Computed values

Compound; Symmetry; Functional; Enthalpy of formation [eV/atom]; expt.
WOs2B; Pnma; r2SCAN meta-GGA; -0.10; -
Mn₃Cu₇O₁₀; C2/m, monoclinic; r2SCAN meta-GGA; -1.15; -
UBa₃As₄; I-43m, cubic; DFT (PBE); -0.68; -
Ta₃C₂; Fddd, orthorhombic; DFT (PBE); -0.59; -
InTcTi₂; Fm-3m, cubic; r2SCAN meta-GGA; -0.31; -
Na₄Rb₂O₃; P-3m1, trigonal; r²SCAN+U; -1.28; -
AlKO₂; Ima2, orthorhombic; HSE06 hybrid DFT; -2.64; AlKO2 (Pbca): formation enthalpy = -1141 kJ/mol (298 K)
Zn₂Li₅Cs₂Cl₁₁; R3, rhombohedral; r2SCAN meta-GGA; -1.91; -
PdCo; Pnma, orthorhombic; DFT (PBE); 0.06; -
NbBS; P-3m1; r²SCAN+rVV10; -1.06; -
CaLi₂; P6₂22, hexagonal; r2SCAN meta-GGA; 0.06; CaLi2 (P63/mmc): formation enthalpy = -8.701 kJ/mol (solution calorimetry in liquid Sn)
Co₃OF₄; Imm2, orthorhombic; r²SCAN+U; -2.05; -